DFT results

When Co5MoWTi [Amm2, orthorhombic] is calculated with r²SCAN, the magnetization M is 0.5 μ_B/atom.
Experiment gives Mn3Ga (D0_22, I4/mmm) a saturation moment per atom of 0.1 μB. We ran PBEsol on Mn3Ga [P63/mmc] and found that its magnetization M is 0.8 μ_B/atom.
We ran MS-PBEl on NbRuCoTi [F-43m] (remark: not the ground state) and found that its magnetization M is 0.4 μ_B/atom.
When SnMnGe [I4mm, tetragonal] (spins up-up-down-down) is calculated with LDA, the magnetization M is 0.0 μ_B/atom.
We ran PBEsol on BiFePb2O6 [Fm-3m, cubic] and found that its magnetization M is 0.3 μ_B/atom.
Measurements on BiCrO3 (C2/c) find a saturation moment per atom of 0.01 μB (in a saturating field, approximate weak net moment of antiferromagnet, below 120 K). When BiCrO3 [Pm-3m, cubic] is calculated with r²SCAN, the magnetization M is 0.0 μ_B/atom.
We ran PBEsol on Fe3CoNi8 [Cmmm] (+1.5% biaxial strain in the (001) plane) and found that its magnetization M is 1.3 μ_B/atom.
When Fe3In [Pm-3n] is calculated with v2-sregTM, the magnetization M is 1.8 μ_B/atom.
We ran rev-vdW-DF2 on ZrV4S10 [P-3m1, trigonal] (-1% biaxial strain in the (0001) plane) and found that its magnetization M is 0.1 μ_B/atom.
We ran r²SCAN on Au3RuCa2O6 [C2/m, monoclinic] and found that its magnetization M is 0.2 μ_B/atom.
When Fe3Al0.5Si0.5 (alloy) is measured, the saturation moment per atom is 1.38 μB (10 K, spontaneous magnetisation, vibrating sample magnetometer). We ran HSE06 on AlFe6Si [P4/mmm, tetragonal] (remark: doubtful: it relaxed to a cell whose proportions differ from the given one's by over 8%) and found that its magnetization M is 2.1 μ_B/atom.
When Cu2AgScF8 [I-4, tetragonal] is calculated with PBEsol, the magnetization M is 0.2 μ_B/atom.
We ran r2SCAN+rVV10 on Ru2CoY2 [Immm, orthorhombic] and found that its magnetization M is 0.3 μ_B/atom.
We ran r²SCAN on Tl6Co5Mn [Cmmm, orthorhombic] (+2% biaxial strain in the (001) plane, other dimensions held) and found that its magnetization M is 1.0 μ_B/atom.
When 2H-VS2 (+1.2% shear strain between [1-100] and [0001]) is calculated with rev-vdW-DF2, the magnetization M is 0.3 μ_B/atom.
When W2VSe4Te2 [P3m1] (-3% biaxial strain in the (0001) plane, other dimensions held) is calculated with rVV10, the magnetization M is 0.1 μ_B/atom.
We ran r2SCAN+rVV10 on Ni8Pt [I4/mmm, tetragonal] (spins ferromagnetic) and found that its magnetization M is 0.7 μ_B/atom.
We ran optB86b-vdW on rutile VO2 and found that its magnetization M is 0.3 μ_B/atom.
When MnPbNaH6 [F-43m, cubic] is calculated with BEEF-vdW, the magnetization M is 0.2 μ_B/atom.
When V4CaO10 [Pmm2, orthorhombic] (spins alternating (100) planes) is calculated with PBEsol, the magnetization M is 0.0 μ_B/atom.
We ran PBEsol on PdErAs [F-43m, cubic] and found that its magnetization M is 0.9 μ_B/atom.
When MnFe2 [C2/m, monoclinic] (-1.5% uniaxial strain along [010]) is calculated with r²SCAN, the magnetization M is 0.0 μ_B/atom.
When MoNiO4 [Cmcm, orthorhombic] (spins up-up-down-down) is calculated with HSE06, the magnetization M is 0.0 μ_B/atom.
We ran HSE06 on pyrite-type NiF2 (spins parallel) and found that its magnetization M is 0.7 μ_B/atom.
We ran PBEsol on Co7Ag [P-6m2, hexagonal] and found that its magnetization M is 1.4 μ_B/atom.
We ran HSE06 on Al4Mg4Cr3 [Cm, monoclinic] and found that its magnetization M is 1.1 μ_B/atom.
We ran LDA+SOC on NpSb2 [P4/nmm, tetragonal] (remark: not the ground state) and found that its magnetization M is 0.9 μ_B/atom.
We ran HSE06 on CrRbS2 [C2/c, monoclinic] (remark: doubtful: it relaxed to a cell whose proportions differ from the given one's by over 8%) and found that its magnetization M is 0.0 μ_B/atom.
Measurements on CuSeO3 (Pnma) find a saturation moment per atom of 0.14 μB (powder, magnetometry). We ran PBEsol on CuSeO3 [P2_1/m, monoclinic] and found that its magnetization M is 0.1 μ_B/atom.
We ran r²SCAN on Cu3AlTi [R3m, rhombohedral] (R3m order with 57% unlike pairs) and found that its magnetization M is 0.1 μ_B/atom.
We ran HISS on VMgF6 [C2/m, monoclinic] (+2% biaxial strain in the (100) plane) and found that its magnetization M is 0.1 μ_B/atom.
We ran OFR2 on Cs2CrF4 [I4/mmm] (remark: not the ground state) and found that its magnetization M is 0.0 μ_B/atom.